Simulation summary

Task: estimate the PBEsol result for AgCuHgSnTe4 (I-4) (external pressure of 6 GPa).
Answer: calculated band gap 0.00 eV

Q: What does HSE06 give for AgInSb2 (silver indium antimonide) (Pmm2) (remark: doubtful: it relaxed to a cell whose proportions differ from the given one's by over 8%)?
A: The calculated band gap is 0.00 eV.

Task: estimate the HISS result for Mg4ZnS2Se3 (Imm2) (+1.5% biaxial strain in the (001) plane, other dimensions held).
Answer: calculated band gap 3.95 eV

Q: What does rev-vdW-DF2 give for ordered AlTe0.5Se0.5 (R3m) (keeping the Ga2TeSe lattice)?
A: The calculated band gap is 0.81 eV.

Q: What does LDA give for CuPt-ordered Ga2PAs (R3m) (+1% biaxial strain in the (0001) plane)?
A: The calculated band gap is 0.74 eV.
Experimentally, unstrained Ga2PAs (alloy, F-43m) has a band gap of 2.0 eV (300 K).

Task: estimate the HSE06 result for silver hexafluorotantalate (P42/mcm).
Answer: calculated band gap 5.44 eV

Q: What does r2SCAN give for TiGeO4 (I-4m2) ((001) plane strained biaxially by -2%)?
A: The calculated band gap is 2.96 eV.

Q: What does HSE06 give for NaMgSb (sodium magnesium antimonide) (F-43m)?
A: The calculated band gap is 1.77 eV.

Task: estimate the r2SCAN result for B3PAsSb (Imm2).
Answer: calculated band gap 0.67 eV

Task: estimate the r2SCAN result for intermetallic CaZn2GaAl (F222).
Answer: calculated band gap 0.00 eV

Q: What does DD-RSH-CAM give for ScInN2 (P3m1) (at 8 GPa)?
A: The calculated band gap is 2.80 eV.

Task: estimate the HSE06 result for intermetallic HfZnIn2 (P4/mmm).
Answer: calculated band gap 0.00 eV

Q: What does r²SCAN-L give for intermetallic CdZrIrNi (F-43m)?
A: The calculated band gap is 0.00 eV.

Task: estimate the HSE06 result for MgCa2S3 (magnesium calcium sulfide) (Immm).
Answer: calculated band gap 3.66 eV

Task: estimate the HSE06+D3(BJ) result for HfTiSe3Te (P3m1).
Answer: calculated band gap 0.00 eV

Task: estimate the HSEsol+SOC result for ordered Ga0.75Al0.25P0.25As0.75 (Pmm2).
Answer: calculated band gap 1.72 eV

Q: What does HSE06 give for Hf3Zr2SSe9 (P3m1)?
A: The calculated band gap is 0.99 eV.

Task: estimate the HISS+SOC result for intermetallic TiNbCu (P4/nmm).
Answer: calculated band gap 0.00 eV

Q: What does r²SCAN+D3(BJ) give for intermetallic Nb5Sn (Cmmm)?
A: The calculated band gap is 0.00 eV.

Task: estimate the HSEsol+SOC result for intermetallic Zr2ZnIn (Cmmm).
Answer: calculated band gap 0.00 eV

Task: estimate the GW (G0W0@HSE06) result for H2HgNCl (Pmma).
Answer: calculated band gap 5.11 eV

Task: estimate the HSE06 result for Fe9Ge (iron germanide) (C2/m) (external pressure of 20 GPa).
Answer: calculated band gap 0.00 eV

Q: What does r2SCAN give for Be3HgTe4 (P-43m) (+3% biaxial strain in the (110) plane, other dimensions held)?
A: The calculated band gap is 1.22 eV.

Task: estimate the HSE06 result for ordered Ag2Si0.5Ge0.5S3 (Cm).
Answer: calculated band gap 1.11 eV

Q: What does HSE12s give for NaFe2BiO6 (sodium iron bismuth oxide) (R3)?
A: The calculated band gap is 0.23 eV.

Task: estimate the r2SCAN result for Ga3Al2N4P (R3m) (biaxially strained by +1% in the (10-10) plane, cell otherwise fixed).
Answer: calculated band gap 0.00 eV

Q: What does HSE06 give for HfZrO4 (Pmn21)?
A: The calculated band gap is 4.66 eV.

Q: What does HSE06 give for arsenopyrite-type iridium pernitride (uniaxially strained by +2.4% along [010], zero transverse strain)?
A: The calculated band gap is 1.21 eV.

Task: estimate the GW (G0W0@r²SCAN) result for ordered Zn0.5Cd0.5Se0.75Te0.25 (Pm).
Answer: calculated band gap 1.25 eV

Q: What does LDA give for RhNiP (F-43m) (on the lattice of CuNiP)?
A: The calculated band gap is 0.00 eV.

Q: What does HISS give for intermetallic YTi3 (P63/mmc)?
A: The calculated band gap is 0.00 eV.

Q: What does r²SCAN+D3(BJ)-ATM give for SrCu2SiS4 (I-42m) ((001) plane strained biaxially by +3.6%)?
A: The calculated band gap is 1.20 eV.
As measured, unstrained SrCu2SiS4 (P3121) has a band gap of 3.04 eV (powder, 295 K, diffuse reflectance).